Simulation summary

rock-salt SeSr in Fm$\bar{3}$m, -0.75% uniaxial strain along [001]; optB86b-vdW; volume: 30 Å³/atom; vs lab value: unstrained SeSr (Fm-3m): volume 30.23 Å³/atom (diffraction)
CsCl-type BePd; DFT-r2SCAN; volume: 11 Å³/atom; vs lab value: volume 11.13 Å³/atom (diffraction)
CsAu in Pm-3m, +1% biaxial strain in the (001) plane; DFT-PBEsol; volume: 36 Å³/atom; vs lab value: unstrained CsAu (Pm-3m): volume 38.71 Å³/atom (diffraction)
molybdenum vanadium carbide MoVC$_2$ in R3m; DFT-PBEsol; volume: 12 Å³/atom
Ca-Zn compound CaZn$_5$ in P6/mmm; PET-OMAD-S (machine-learned potential); volume: 17 Å³/atom
aluminum arsenide AlAs, +0.75% biaxial strain in the (110) plane; CHGNet 0.3.0 (machine-learned potential); volume: 24 Å³/atom; vs lab value: unstrained AlAs (F-43m): volume 22.67 Å³/atom (diffraction)
ThCr2Si2-type As$_2$BaRu$_2$; SCAN; volume: 21 Å³/atom
MgTe in Cmc21; DFT-PBEsol (remark: doubtful); volume: 33 Å³/atom; vs lab value: MgTe (P63mc): volume 33.00 Å³/atom (diffraction)
pyrite-type PtSb$_2$ in Pa$\bar{3}$; PET-OMAD-S (machine-learned potential); volume: 22 Å³/atom; vs lab value: volume 22.28 Å³/atom (diffraction)
zinc-blende SZn in F$\bar{4}$3m, +1% uniaxial strain along [111]; Stillinger-Weber (force field); volume: 20 Å³/atom; vs lab value: unstrained SZn (F-43m): volume 19.78 Å³/atom (diffraction)
AlSb in F-43m, -1.5% uniaxial strain along [001]; DFT-PBEsol; volume: 29 Å³/atom; vs lab value: unstrained AlSb (F-43m): volume 28.86 Å³/atom (diffraction)
Ge$_3$Si in P$\bar{4}$m2, +1.5% biaxial strain in the (001) plane; vdW-DF-cx; volume: 23 Å³/atom
alpha-Sc, at 2 GPa; DFT-PBEsol; volume: 23 Å³/atom; vs lab value: Sc (P63/mmc) at ambient pressure: volume 25.00 Å³/atom (diffraction)
Ga4P3N in P-43m; DFT-PBEsol; volume: 18 Å³/atom
δ-CuTi in P4/mmm; PW91; volume: 14 Å³/atom; vs lab value: volume 14.08 Å³/atom (diffraction)
antifluorite Rb$_2$Te; rSCAN; volume: 52 Å³/atom